Computed values

* K3VO4 (Imm2): LDA volume 18 Å^3/atom; vs observed: K3VO4 (I-42m): volume 17.82 Å³/atom (diffraction)
* AlIr2ZrCa (I-4m2): SOGGA11 wavenumber of the lowest-lying optical phonon at the Brillouin zone centre (negative if imaginary) 103.5 cm⁻¹
* Na4OBrI (I4mm): r2SCAN formation energy per atom -1.6 eV per atom
* Bi2SnAu3 (Fmmm): r²SCAN-L electronic DOS in a window of about ±0.4 eV centered on the Fermi energy 0.463 states/eV per atom